DFT results

W2V4C5Si (P3m1) was studied in r2SCAN, where its electron-phonon resistivity at 300 K equals 143.3 uOhm cm.
monoclinic NiRhHg3Mg (C2/m, no. 12) (at a pressure of 4 GPa) was studied in optB88-vdW, where its calculated E_gap equals 0.00 eV.
Within rev-vdW-DF2, tetragonal RhHf2 (I4/mcm, no. 140) (remark: doubtful: it includes the strain energy of another functional's geometry) is found to have a formation energy of -0.56 eV/atom. When RhHf2 (Fd-3m) is measured, the formation enthalpy is -201 kJ/mol (give or take 0.016).
rhombohedral MgNi2La (R-3m, no. 166) was studied in HSE12s+SOC, where its V/N equals 19.4 Å3/atom.
Within CAM-B3LYP+SOC, KLaTi2O6 (C2/m) (+1% uniaxial strain along [010]) is found to have a calculated Eg^dir of 8.259 eV.
tetragonal NiGe (P4/nmm, no. 129) ((110) in-plane biaxial strain of -4.5%, no out-of-plane cell relaxation) was studied in MS2, where its calculated E_gap equals 0.00 eV.
PdAu3N (Pm-3m) was studied in OFR2, where its formation energy equals 0.57 eV/atom.
LiCuInAlS4 (I-4) was studied in vdW-DF2, where its V/N equals 22.0 Å3/atom.
rhombohedral VS2 (R-3m, no. 166) was studied in LDA, where its DOS near EF (about ±0.2 eV) equals 0.824 states/eV per atom, its mean Fermi velocity ⟨vF⟩ equals 2.647 10⁵ m/s and its maximum local spin moment equals 0.000 Bohr magnetons.
rhombohedral Al2In3P4Sb (R3m, no. 160) (+3% (0001) biaxial strain) was studied in GFN1-xTB (tight binding), where its V/N equals 25.5 Å3/atom.
tetragonal GaZn2SrSi (I4mm, no. 107) was studied in PET-OMat-S (machine-learned potential) (remark: without LO-TO splitting), where its highest optical phonon frequency at Γ equals 293 cm⁻¹.
Within r2SCAN, tetragonal Sr2SeH2 (I4/mmm, no. 139) is found to have a ρ of 4.201 g/cc, an average nearest-neighbor distance of 2.624 Å, an a of 3.965 Å, a c-axis length of 12.88 Å and an average distance from the Se site to its 20 nearest neighbors of 3.635 Å.
Within r2SCAN, V4MnOs5 (Amm2) is found to have a ρ of 14.97 g/cc, an average nearest-neighbor distance of 2.512 Å, an a of 4.211 Å, a b-axis lattice constant of 4.211 Å, a c-axis length of 15.14 Å and a mean separation ⟨d⟩ between manganese and its 8 closest neighbors of 2.612 Å.
tetragonal AuCs5O2Te (P4/mmm, no. 123) was studied in LDA, where its bulk modulus B0 equals 25 GPa.
tetragonal Nb7Ta (P4/mmm, no. 123) (keeping the TaW7 lattice) was studied in SCAN, where its DOS near EF (about ±0.2 eV) equals 1.298 states/eV per atom.
Within HSE06, tetragonal Cu2AgBr4 (I-4, no. 82) is found to have a formation energy of -0.46 eV/atom.